Task: estimate the r2SCAN shifted to the HSE06 gap result for LiCuGeF6 [P-31c, No. 163].
Answer: refractive index at 589 nm (across c) 1.57 and refractive index at 589 nm (along c) 1.58

Task: estimate the r2SCAN shifted to the HSE06 gap result for NaI3O8 [P-4, No. 81].
Answer: refractive index at 589 nm (across c) 2.11 and refractive index at 589 nm (along c) 1.92

Task: estimate the r2SCAN+rVV10 shifted to the HSE06 gap result for KCaPmBr6 [P-31c].
Answer: refractive index at 589 nm (across c) 1.79 and refractive index at 589 nm (along c) 1.77

Task: estimate the r2SCAN shifted to the HSE06 gap result for Ca2InNbO6 [P21/c, No. 14].
Answer: refractive index at 589 nm (at 9° from c) 2.07, refractive index at 589 nm (nearly perpendicular to the bc plane) 2.09 and refractive index at 589 nm (along b) 2.09

Q: What does r2SCAN+rVV10 shifted to the HSE06 gap give for C10H13NaO9 [P-1, No. 2]?
A: The refractive index at 589 nm (at 50° from a) is 1.49, the refractive index at 589 nm (at 36° from b) is 1.64 and the refractive index at 589 nm (at 31° from c) is 1.70.

Task: estimate the r2SCAN shifted to the HSE06 gap result for dimagnesium titanate [C2, No. 5].
Answer: refractive index at 589 nm (at 34° from a) 1.95, refractive index at 589 nm (along b) 1.97 and refractive index at 589 nm (at 34° from c) 1.99
Experiment gives Mg2TiO4 (cubic, Fd-3m) a refractive index of 1.959 (at 589 nm).

Q: What does r2SCAN+rVV10 shifted to the HSE06 gap give for C11H13N5O4S [P-1]?
A: The refractive index at 589 nm (at 28° from b) is 1.62, the refractive index at 589 nm (at 23° from c) is 1.78 and the refractive index at 589 nm (at 41° from a) is 2.01.

Task: estimate the r2SCAN shifted to the HSE06 gap result for Y3Si3O10F [P21/c, No. 14].
Answer: refractive index at 589 nm (along b) 1.71, refractive index at 589 nm (at 5° from a) 1.73 and refractive index at 589 nm (nearly perpendicular to the ab plane) 1.74

Q: What does r2SCAN+rVV10 shifted to the HSE06 gap give for ordered AgGaTe1.5Se0.5 [C2, No. 5]?
A: The refractive index at 589 nm (at 56° from a) is 3.44, the refractive index at 589 nm (along b) is 3.50 and the refractive index at 589 nm (at 29° from c) is 3.53.

Task: estimate the r2SCAN shifted to the HSE06 gap result for SmScO3 [Pnma].
Answer: refractive index at 589 nm (along a) 2.06, refractive index at 589 nm (along b) 2.02 and refractive index at 589 nm (along c) 2.07
Experimentally, SmScO3 (Pnma) has a refractive index of 2.07 (film, ellipsometry at 400 nm).

Q: What does r2SCAN shifted to the HSE06 gap give for KCe2CuS4 [Cmcm, No. 63]?
A: The refractive index at 589 nm (along a) is 2.34, the refractive index at 589 nm (along b) is 2.31 and the refractive index at 589 nm (along c) is 2.44.

Task: estimate the r2SCAN shifted to the HSE06 gap result for Ba2Pa2O7 [Imma, No. 74].
Answer: refractive index at 589 nm (along a) 1.94, refractive index at 589 nm (along b) 1.95 and refractive index at 589 nm (along c) 1.97

Task: estimate the r2SCAN shifted to the HSE06 gap result for Rb2Os3TaO12 [R-3m, No. 166].
Answer: refractive index at 589 nm (across c) 2.71 and refractive index at 589 nm (along c) 2.30

Q: What does r2SCAN shifted to the HSE06 gap give for Ag9Ge2O8(NO3) [P1, No. 1]?
A: The refractive index at 589 nm (at 30° from c) is 2.32, the refractive index at 589 nm (at 32° from b) is 2.39 and the refractive index at 589 nm (at 32° from a) is 2.51.

Q: What does r2SCAN+rVV10 shifted to the HSE06 gap give for Rb2KAlP2 [Ibam]?
A: The refractive index at 589 nm (along a) is 2.94, the refractive index at 589 nm (along b) is 2.74 and the refractive index at 589 nm (along c) is 2.70.

Task: estimate the r2SCAN shifted to the HSE06 gap result for CsAuH4 [C2/c].
Answer: refractive index at 589 nm (at 7° from c) 1.70, refractive index at 589 nm (along b) 1.77 and refractive index at 589 nm (nearly perpendicular to the bc plane) 1.82

Task: estimate the r2SCAN shifted to the HSE06 gap with spin–orbit coupling result for K3AlBi2 [Ibam, No. 72].
Answer: refractive index at 589 nm (along a) 2.99, refractive index at 589 nm (along b) 2.93 and refractive index at 589 nm (along c) 3.74

Q: What does r2SCAN shifted to the HSE06 gap give for TlMgPS4 [P21/m]?
A: The refractive index at 589 nm (nearly perpendicular to the bc plane) is 2.43, the refractive index at 589 nm (along b) is 2.45 and the refractive index at 589 nm (at 5° from c) is 2.55.

Task: estimate the r2SCAN shifted to the HSE06 gap result for Li3Sm2DySe6 [C2/m, No. 12].
Answer: refractive index at 589 nm (perpendicular to the ab plane) 2.57, refractive index at 589 nm (along a) 2.72 and refractive index at 589 nm (along b) 2.72

Q: What does r2SCAN+U shifted to the HSE06 gap give for Mn5Si3O12 [I41/a, No. 88]?
A: The refractive index at 589 nm (across c) is 1.97 and the refractive index at 589 nm (along c) is 1.95.

Q: What does r2SCAN shifted to the HSE06 gap with spin–orbit coupling give for Ca3Pb(CO3)4 [R32]?
A: The refractive index at 589 nm (across c) is 1.80 and the refractive index at 589 nm (along c) is 1.61.

Task: estimate the r2SCAN+rVV10 shifted to the HSE06 gap result for C14H11NO2S [P-1].
Answer: refractive index at 589 nm (at 46° from c) 1.76, refractive index at 589 nm (at 46° from a) 1.78 and refractive index at 589 nm (another way at 46° from a) 1.99

Task: estimate the r2SCAN+rVV10 shifted to the HSE06 gap result for Na2InNpCl6 [R3, No. 146].
Answer: refractive index at 589 nm (across c) 1.77 and refractive index at 589 nm (along c) 1.78

Task: estimate the r2SCAN shifted to the HSE06 gap result for AgCuGa2Se4 [I-4].
Answer: refractive index at 589 nm (across c) 3.10 and refractive index at 589 nm (along c) 3.00

Task: estimate the r2SCAN shifted to the HSE06 gap result for Cs3Au2O4 [C2, No. 5].
Answer: refractive index at 589 nm (along b) 1.85, refractive index at 589 nm (nearly perpendicular to the bc plane) 2.03 and refractive index at 589 nm (at 3° from c) 2.19

Task: estimate the r2SCAN+rVV10 shifted to the HSE06 gap result for Rb2PbCl4 [Pbam].
Answer: refractive index at 589 nm (along a) 1.77, refractive index at 589 nm (along b) 1.79 and refractive index at 589 nm (along c) 1.80

Q: What does r2SCAN+rVV10 shifted to the HSE06 gap give for Cs2KSn2Cl7 [I4/mmm, No. 139]?
A: The refractive index at 589 nm (across c) is 2.32 and the refractive index at 589 nm (along c) is 2.05.

Q: What does r2SCAN shifted to the HSE06 gap give for Sr2H2S [P-3m1, No. 164]?
A: The refractive index at 589 nm (across c) is 1.98 and the refractive index at 589 nm (along c) is 2.01.

Q: What does r2SCAN shifted to the HSE06 gap give for Cu2In2SiS6 [Cc, No. 9]?
A: The refractive index at 589 nm (along b) is 2.84, the refractive index at 589 nm (along a) is 2.85 and the refractive index at 589 nm (perpendicular to the ab plane) is 2.86.

Task: estimate the r2SCAN shifted to the HSE06 gap with spin–orbit coupling result for K3Bi5Cu2S10 [Pnnm].
Answer: refractive index at 589 nm (along a) 3.66, refractive index at 589 nm (along b) 4.09 and refractive index at 589 nm (along c) 3.76

Q: What does r2SCAN+U+rVV10 shifted to the HSE06 gap give for Fr2Fe2Cl7 [Cm, No. 8]?
A: The refractive index at 589 nm (at 20° from c) is 1.74, the refractive index at 589 nm (along b) is 1.75 and the refractive index at 589 nm (at 49° from a) is 2.41.

Task: estimate the r2SCAN+U+rVV10 shifted to the HSE06 gap result for CrSO4·5H2O [P-1, No. 2].
Answer: refractive index at 589 nm (at 15° from c) 1.53, refractive index at 589 nm (at 21° from b) 1.55 and refractive index at 589 nm (at 29° from a) 1.55